formula	symmetry	system	method	remark	result	measured
In8Se7S	P3m1	neutral Se vacancy (site 7 of 7), 48-atom cell, from the pure elements	LDA	doubtful: it includes the strain energy of another functional's geometry	formation enthalpy 2.5 eV	-
ZnO (zinc oxide)	-	-	r²SCAN+SOC	-	volume 12 A^3/atom	volume 11.90 Å³/atom (293 K, diffraction)
K2BC3N3	Fdd2, No. 43	-	DD-r²SCANH	-	theoretical HOMO-LUMO gap 5.195 eV	-
Hf6ZnSn2	P-62m	(10-10) surface, 6.6 Å film	HSE06	-	vacuum work function 3.9 eV	-
wurtzite zinc telluride	P6_3mc, No. 186	Sc_Zn defect, 1 in 18	r²SCAN	-	substitution energy -0.2 eV	-
Zn2Al7	P-31m, No. 162	-	HSE06	-	mean density of states in a window of roughly ±0.2 eV centred on E_F 0.300 states/eV per atom	-
TlCoB2O6	R-3	neutral Co-on-B antisite, 30-atom cell, from the pure elements	HSE06	doubtful: it includes the strain energy of another functional's geometry	formation enthalpy 3.5 eV	-
TaMoN	P4/nmm, No. 129	Li_Ta defect, 1 in 8	HSE06	-	mean density of states in a window of roughly ±0.4 eV centred on E_F 0.241 states/eV per atom	-
Cd2SnO4 (cadmium stannate)	Pbam, No. 55	Ge_Cd defect, 12.5% Ge	HSE03	-	theoretical largest E_g near the Fermi energy 1.228 eV; theoretical HOMO-LUMO gap 1.228 eV	-
Hf3Ti5Si8	Pm	Al substituting for Si (site 7 of 8), 12.5% Al	OFR2	-	mean density of states in a window of roughly ±0.4 eV centred on E_F 0.420 states/eV per atom	-
YSc4In3N8	P2/m, No. 10	V_Sc[0] defect (site 2 of 2), 32-atom cell	PBEsol	doubtful: the moment doesn't fit the electron count, so bands are partly filled on this k-mesh	theoretical largest E_g near the Fermi energy 1.397 eV; theoretical HOMO-LUMO gap 0.000 eV	-
Sn2HfF8	-	nanosheet	HSE06	-	cell parameter a 7.521 Å; unit-cell edge length b 9.776 Å; distance between the outermost atomic planes 3.053 Å	-